{"compound": "PdNi", "system": "(001) film, about 9 Å thick ({311} on the underlying cubic axes)", "method": "GGA-PBEsol", "unit-cell edge length a [Å]": 2.663, "b-axis lattice constant [Å]": 8.765, "average nearest-neighbor distance [Å]": 2.494, "vertical distance between the top and bottom atoms [Å]": 7.138}
{"compound": "RbVSe2", "space_group": "Fddd", "method": "GGA-PBEsol", "unit-cell edge length a [Å]": 5.696, "b-axis lattice constant [Å]": 13.46, "length of lattice vector c [Å]": 24.39}
{"compound": "CdHgZnS3", "space_group": "Pmm2", "system": "Ga substituting for Zn (site 2 of 2), 1 in 4", "method": "r2SCAN meta-GGA", "unit-cell edge length a [Å]": 4.019, "b-axis lattice constant [Å]": 12.22, "length of lattice vector c [Å]": 5.825, "average distance from the dopant site to its 4 nearest neighbors [Å]": 2.325, "relative variation of the volume per atom [%]": 1.625}
{"compound": "TaPd", "space_group": "#129", "system": "Y incorporated on the Pd sublattice (Y(Pd)), 1 in every 16 substituted", "method": "r2SCAN meta-GGA", "unit-cell edge length a [Å]": 3.300, "length of lattice vector c [Å]": 6.151, "average distance from the dopant site to its 14 nearest neighbors [Å]": 3.041, "relative variation of the volume per atom [%]": 2.172}
{"compound": "PtIn5", "space_group": "#12", "system": "Sn incorporated on the In sublattice (Sn(In)) (site 3 of 4), 1 in every 20 substituted", "method": "GGA-PBEsol", "unit-cell edge length a [Å]": 9.893, "b-axis lattice constant [Å]": 9.901, "length of lattice vector c [Å]": 7.425, "average distance from the dopant site to its 9 nearest neighbors [Å]": 3.091, "relative variation of the volume per atom [%]": 0.233}
{"compound": "Hf4S3Se3Te2", "space_group": "Cm", "system": "P substituting for Se (site 2 of 3), 1 in 6", "method": "r²SCAN+D3(BJ)", "unit-cell edge length a [Å]": 26.13, "b-axis lattice constant [Å]": 3.717, "length of lattice vector c [Å]": 6.485, "average distance from the dopant site to its 3 nearest neighbors [Å]": 2.507, "relative variation of the volume per atom [%]": -0.871}
{"compound": "Ba2MnS3", "space_group": "#62", "method": "r2SCAN meta-GGA", "remark": "not the ground state", "unit-cell edge length a [Å]": 8.854, "b-axis lattice constant [Å]": 4.334, "length of lattice vector c [Å]": 17.17, "lab value": "a = 8.89, b = 4.336, c = 17.221 Å (293 K, diffraction, on the paper's own axes)"}
{"compound": "La3Co2Ge4", "space_group": "C2/m", "system": "Bi substituting for Ge (3-fold site), 1 in 12", "method": "r2SCAN meta-GGA", "unit-cell edge length a [Å]": 11.59, "b-axis lattice constant [Å]": 4.247, "length of lattice vector c [Å]": 8.341, "average distance from the dopant site to its 3 nearest neighbors [Å]": 2.598, "relative variation of the volume per atom [%]": 2.433}
{"compound": "Mg2ScPd", "space_group": "#63", "system": "Ta incorporated on the Sc sublattice (Ta(Sc)), 1 in every 6 substituted", "method": "r2SCAN meta-GGA", "unit-cell edge length a [Å]": 3.571, "b-axis lattice constant [Å]": 10.30, "length of lattice vector c [Å]": 8.618, "average distance from the dopant site to its 13 nearest neighbors [Å]": 3.111, "relative variation of the volume per atom [%]": -1.615}
{"compound": "Cu2HgSiSe2Te2", "space_group": "#5", "system": "I incorporated on the Se sublattice (I(Se)), 1 in every 8 substituted", "method": "r2SCAN meta-GGA", "unit-cell edge length a [Å]": 12.69, "b-axis lattice constant [Å]": 6.077, "length of lattice vector c [Å]": 6.056, "average distance from the dopant site to its 4 nearest neighbors [Å]": 2.882, "relative variation of the volume per atom [%]": 2.819}
{"compound": "Mo2C", "space_group": "#162", "system": "Re incorporated on the Mo sublattice (Re(Mo)), 1 in every 18 substituted", "method": "r2SCAN meta-GGA", "unit-cell edge length a [Å]": 5.208, "length of lattice vector c [Å]": 4.752, "average distance from the dopant site to its 3 nearest neighbors [Å]": 2.079, "relative variation of the volume per atom [%]": -0.287}
{"compound": "YRh4CuGa2", "space_group": "#123", "system": "Sn incorporated on the Ga sublattice (Sn(Ga)) (14-fold site), 1 in every 8 substituted", "method": "r2SCAN meta-GGA", "unit-cell edge length a [Å]": 4.364, "length of lattice vector c [Å]": 6.247, "average distance from the dopant site to its 14 nearest neighbors [Å]": 2.937, "relative variation of the volume per atom [%]": 1.190}